First-principles data

BaY2S4 (space group No. 115)
functional: HSE
computed minimum direct band gap: 1.47 eV

ScBeCF (space group No. 186)
functional: HSE
computed minimum direct band gap: 3.99 eV

Ba2MnAlN3 (space group No. 2)
functional: r²SCAN
computed minimum direct band gap: 1.35 eV

Zn2Sb2Te5 (space group No. 166)
functional: HSEsol
computed minimum direct band gap: 0.86 eV
computed E_gap with SO coupling: 0.43 eV
calculated density: 6.10 g/cm³
E_hull (compound itself excluded from the hull): 52 meV per atom

GeS (space group P63mc)
functional: HSE
computed minimum direct band gap: 2.98 eV
experimental value: GeS (Pnma): smallest direct gap 1.6 eV (single crystal, room-temperature absorption)

Cs3Bi2Cu3S6 (space group No. 14)
functional: r²SCANh
computed minimum direct band gap: 1.31 eV
calculated density: 5.21 g/cm³
E_hull (compound itself excluded from the hull): 39 meV per atom

RuTaO5 (space group C2)
functional: r²SCAN+rVV10
computed minimum direct band gap: 0.54 eV

MgTiS2Cl2 (space group No. 164)
functional: HSE
computed minimum direct band gap: 1.32 eV

GaSi3N5 (space group No. 6)
functional: r²SCAN
computed minimum direct band gap: 0.65 eV

Cs2NiO3 (space group No. 57)
functional: r²SCAN
computed minimum direct band gap: 0.94 eV

V2O5 (space group C2)
functional: HSE
computed minimum direct band gap: 2.49 eV
experimental value: V2O5 (Pmmn): smallest direct gap 2.3 eV (powder, diffuse reflectance)

BaNd2CuO5 (space group P4/mbm)
functional: HSE
remark: 4f levels left out
computed minimum direct band gap: 3.85 eV

BaPdAl2O5 (space group No. 63)
functional: HSE
computed minimum direct band gap: 4.11 eV
calculated density: 4.86 g/cm³

BiAsS3 (space group No. 4)
functional: r²SCAN+rVV10
computed minimum direct band gap: 1.73 eV

BaBe5P4 (space group No. 82)
functional: HSE
computed minimum direct band gap: 1.39 eV

Mo8O21 (space group No. 5)
functional: HSE
computed minimum direct band gap: 0.99 eV
calculated density: 4.23 g/cm³

Cu2Zn3S4 (space group No. 5)
functional: r²SCAN+rVV10
computed minimum direct band gap: 0.95 eV

BSe (space group No. 194), ISPIN = 1
functional: r²SCAN+rVV10
computed minimum direct band gap: 2.98 eV

KNiO2 (space group C2/m)
functional: r²SCAN+U
computed minimum direct band gap: 1.06 eV

In13P11S3 (space group Cc)
functional: HSE
computed minimum direct band gap: 1.52 eV

Ag2InAlTe4 (space group No. 82)
functional: HSE
computed minimum direct band gap: 1.52 eV

MnSiO4 (space group No. 109)
functional: HSE
computed minimum direct band gap: 2.84 eV
calculated density: 4.83 g/cm³
E_hull (compound itself excluded from the hull): 104 meV per atom

Zn3TeSe2O4 (space group P1)
functional: r²SCAN+rVV10
computed minimum direct band gap: 1.22 eV

SbSeI (space group No. 62)
functional: HSE
computed minimum direct band gap: 2.05 eV